Computed values

crystal  space group  case  theory  remark  computed band gap [eV]  lab value
hexagonal CaCdPH  #186  -  DD-RSH-CAM  -  2.00  -
monoclinic Ca5B3O9F  #8  [100]–[010] shear strain: +6.75%  HSE  -  6.10  -
monoclinic AgNCO  #11  -  DFT-LDA  -  3.03  -
hexagonal-diamond germanium  #194  [0001]–[1-100] shear strain: +3%  HSE  -  0.29  -
tetragonal RbCoC4O4  #82  -  GGA-PBEsol  -  3.88  -
tetragonal Mg2CuScSe4  #82  under an applied pressure of 6 GPa  HSE  -  3.23  -
TaNbWMo  P4/nmm  -  HSE  -  0.00  -
orthorhombic NbAg2  #71  -  HISS  -  0.00  -
hexagonal TiSe2 (titanium diselenide)  #186  ε_biax = -0.8% in the (0001) plane  HSE06+D3(BJ)  -  0.00  unstrained TiSe2 (1T, normal (undistorted) phase, P-3m1): band gap 0.08 eV (single crystal, ARPES)
InGa3Al2N6  C222  -3% biaxial strain in the (001) plane, other dimensions held  evGW0@PBEsol  -  3.42  -
TiNiPtCu  Pmmm  at 6 GPa  HSE  -  0.00  -
orthorhombic NOCl (nitrosyl chloride)  #62  under an applied pressure of 3 GPa  HSE06+D3  -  2.68  -
rhombohedral Fe4CoSn2  #166  under an applied pressure of 6 GPa  PBEsol+DMFT  -  0.00  -
tetragonal Ag2TlNbO4  #121  -  GGA-PBEsol  -  1.74  -
rhombohedral MgSnS3  #148  -  HSE06+D3(BJ)  -  2.40  -
tetragonal LuPt5As  #123  -  r²SCAN  -  0.00  -
trigonal Hf5S3Se6Te  #156  -  HSE  -  0.00  -
rhombohedral AcCuF6  #166  -  r²SCAN  not the ground state  1.55  -
SnCd5Se3TeS2  Cm  +4.5% shear strain between [010] and [100]  GGA-PBEsol  -  0.00  -
hexagonal SrNiCu4  #187  constrained to the SrPdCu4 lattice  GGA-PBEsol  -  0.00  -
rhombohedral Na2SrBe2F8  #166  -  r²SCAN0  -  10.68  -
tetragonal Pd2Pt3Ni2  #107  constrained to the Co2Pt3Ni2 lattice  HISS  -  0.00  -
triclinic InSeO3F  #2  -  MN15  -  6.55  -
tetragonal ZnScBi  #129  -  SCAN  -  0.00  -
tetragonal Mo5Ge3  #140  -0.75% [110] uniaxial strain  GGA-PBEsol  -  0.00  unstrained Mo5Ge3 (I4/mcm): band gap 0 eV (metallic, no gap)
CoN2  Pnnm  -  BLYP  -  0.00  -
alpha-carbon tetrafluoride  -  -  DD-r²SCANH  -  17.27  -
LuBiH2O2S2  Pm  -  LAK  -  3.05  -
trigonal In4Bi  #164  -  GGA-PBEsol  -  0.00  -
tetragonal Ba2GaNbO6  #123  uniaxial ε_[100] = -2.4%, ε⊥ = 0  HSE  -  2.07  -
orthorhombic Mn4P2O9  #62  -  PBEsol+U  -  1.79  -
monoclinic CuWO3F2  #11  -  CAM-B3LYP  -  7.37  -